Q: What does MACE-MPA-0 (machine-learned potential) give for Mg3Mn3Se2Te4 (P3m1)?
A: The E_f is -0.62 eV atom⁻¹.

Task: estimate the r²SCAN result for VMn3Se6 (R-3) (ε_biax = +0.8% in the (0001) plane).
Answer: mean density of states in a window of roughly ±0.2 eV centred on EF 0.486 states/eV per atom, degree of spin polarisation around EF 99.94 %, maximum local spin moment 4.153 Bohr magnetons, energy difference ΔE with respect to the unstrained lattice 0.762 meV/atom and mean in-plane stress (negative in compression) 0.767 GPa

Q: What does HSE06 give for CoNi3Al4 (P4/mmm) (remark: without LO-TO splitting)?
A: The highest phonon wavenumber at q = 0 (without LO–TO splitting) is 374 cm⁻¹.

Task: estimate the r²SCAN result for TaNbC2 (P-6m2).
Answer: lattice parameter a 3.104 angstrom, c-axis lattice parameter 5.356 angstrom, mass density 11.07 g/cm³, mean distance to the closest neighbouring atom 2.235 angstrom, shortest Nb–neighbor distance in the first coordination shell 2.240 angstrom and distance from niobium to the furthest atom in its first coordination sphere 2.240 angstrom

Q: What does HSE06 give for Li2AgSb (Amm2) (in the In2AgSb lattice)?
A: The calculated bandgap is 0.00 eV.

Q: What does BEEF-vdW give for NaZnP (P-6m2) (remark: doubtful: the result may have an error that comes from the set-up or the analysis)?
A: The G_VRH is 15.53 GPa, the E_VRH is 41.42 GPa, the stiffness matrix element C11 is 112.5 GPa and the stiffness matrix element C12 is 68.61 GPa.

Task: estimate the BEEF-vdW result for Sc4GeSe3 (P2/c) (remark: doubtful: it includes the strain energy of another functional's geometry).
Answer: E_f -1.43 eV atom⁻¹

Task: estimate the PBEsol result for NaLa2TaO6 (P21/c) (+2.4% biaxial strain in the (100) plane) (remark: doubtful).
Answer: conduction-band effective mass 1.39 m₀

Task: estimate the r2SCAN+D3(BJ) result for Pd2Te3 (R-3m) (remark: doubtful).
Answer: mean density of states in a window of roughly ±0.2 eV centred on EF 0.373 states/eV per atom

Task: estimate the HSE06 result for NaScSe2 (P3m1).
Answer: calculated bandgap 2.55 eV

Task: estimate the mTASK result for Y4N3 (R-3m) (at 4 GPa).
Answer: mean density of states in a window of roughly ±0.2 eV centred on EF 0.233 states/eV per atom

Task: estimate the PBEsol result for zinc telluride (ZnTe) (P6_3/mmc).
Answer: average volume per atom 22.9 Å3/atom
Measurements on ZnTe (F-43m) find a volume of 28.22 Å³/atom (diffraction).

Q: What does SevenNet-0 (machine-learned potential) give for TiPtAu (I4mm)?
A: The average volume per atom is 16.4 Å3/atom.

Task: estimate the r2SCAN+rVV10 result for ZrCrNi4Te6 (Pm) (remark: doubtful).
Answer: magnetic moment per atom 0.04 μB/atom

Q: What does WC give for MgCu3 (Pmmn)?
A: The mean density of states in a window of roughly ±0.2 eV centred on EF is 0.288 states/eV per atom.

Task: estimate the PBEsol+SOC result for KLiMnO2 (C2/m) (ferromagnetic order).
Answer: magnetic moment per atom 1.00 μB/atom